First-principles data

| formula | space group | case | theory | remark | calculated smallest direct gap [eV] | experimental value |
|---|---|---|---|---|---|---|
| elemental sulfur | P3121 | - | PBE+SOC | - | 2.535 | - |
| BiI3-type iron trichloride | - | - | r2SCAN+rVV10 | - | 1.534 | - |
| strontium difluoride | Pmc21 | - | DFT (PBE) | - | 6.284 | - |
| HfTiS4 | P-3m1 | -1% biaxial strain in the (0001) plane | GW (G0W0@PBE) | - | 1.550 | - |
| HfSnS4 | - | 2D form, at the lattice parameters of TiSnS4 | HSE06 hybrid DFT | - | 1.973 | - |
| YSc3AlInN6 | Pmm2 | - | SCAN | - | 1.219 | - |
| ordered HfS0.5Se1.5 | P3m1 | (0001) in-plane biaxial strain of -0.5% | GW (G0W0@PBE) | - | 2.041 | unstrained HfS0.5Se1.5 (alloy, P-3m1): band gap 1.35 eV (300 K, optical absorption edge) |
| BaSrHfTiO6 | F-43m | - | HSEsol | - | 3.896 | - |
| orthorhombic ferrous disulfide | - | uniaxial [001] strain of +0.8% | r2SCAN meta-GGA | - | 1.684 | - |
| In3SbSe6 | - | 2D form | HSE03 | - | 1.526 | - |
| CuPt-ordered GaP0.5As0.5 | - | - | HSE06@PBE | - | 1.475 | GaP0.5As0.5 (alloy, F-43m): smallest direct gap 2.04 eV (polycrystal, 1e+17 carriers per cm³, 300 K, electroreflectance) |
| Ga3AlIn2N6 | P31m | - | WC | - | 1.202 | - |
| GeBiSbTe4 | R3m | - | r2SCAN meta-GGA | doubtful: the gap is so narrow that the bands may be crossed or inverted | 0.082 | GeBiSbTe4 (trigonal, R-3m): band gap 0.2 eV |
| Mg2AsBr | R3m | P = 8 GPa | GW (G0W0@PBEsol) | - | 1.043 | - |
| CsKTeCl6 | F-43m | uniaxial [110] strain of -2% | r2SCAN meta-GGA | - | 3.031 | - |
| ScGe2TaO6 | Fm-3m | - | DFT (PBE) | - | 1.648 | - |
| GeSi2O6 | C2 | +1.5% biaxial strain in the (010) plane | GW (G0W0@PBE) | - | 7.591 | - |
| Sc2InGaO6 | P-6m2 | - | r2SCAN0 | - | 5.348 | - |
| RbLiTaNbO6 | R3 | at the lattice parameters of KLiTaNbO6 | HSE06 hybrid DFT | - | 3.997 | - |
| titanium(IV) oxide | Fd-3m | - | HSE06 hybrid DFT | - | 4.615 | TiO2 (anatase, I41/amd): smallest direct gap 3.5 eV |
| PbHfO2S | P4/mmm | P = 6 GPa | HSE06@PBE | - | 2.019 | - |
| SnCaHf2O6 | Amm2 | at the lattice parameters of SnSrHf2O6 | DFT (PBE) | - | 3.305 | - |
| ordered In0.5Al0.5N | P3m1 | uniaxial [0001] strain of +0.5% | HSE06@PBE | - | 2.008 | In0.5Al0.5N (alloy, wurtzite, P63mc): optical gap 2.56 eV (film, sputtered on sapphire, degenerate n-type 10^20-10^21 cm-3, Burstein-Moss shifted) |
| zinc-blende GaAs | F-43m | -1% biaxial strain in the (110) plane | DFT (PBE) | - | 0.200 | unstrained GaAs (F-43m): band gap 1.43 eV (bulk) |